PdAu2Cu3Sn6 [R3]; PET-MAD-S 1.6 (machine-learned potential); energy of formation -0.1 eV per atom
zirconium chloride [#13]; LDA (remark: doubtful: it includes the strain energy of another functional's geometry); energy of formation -2.0 eV per atom [experiment: formation enthalpy = -980.52 kJ/mol (polycrystal, 298.15 K, chlorination calorimetry)]
Hf2Zr3CN4 [#166]; GGA-PBEsol; energy of formation -1.8 eV per atom
Mg2Cd4SSe5 [#156]; PET-OMAD-S (machine-learned potential); energy of formation -0.8 eV per atom
Sb2NbVO10 [#6]; GGA-PBE; energy of formation -1.5 eV per atom
WP [I41md]; SevenNet-l3i5 (machine-learned potential); energy of formation -0.4 eV per atom
magnesium metavanadate [#12]; LDA (remark: doubtful: it includes the strain energy of another functional's geometry); energy of formation -2.7 eV per atom [experiment: formation enthalpy = -2200 kJ/mol, or -2.534 eV/atom (298 K, Kubaschewski's thermochemical tables)]
Sn3SiC4 [#215]; PET-OMAD-S (machine-learned potential); energy of formation 0.6 eV per atom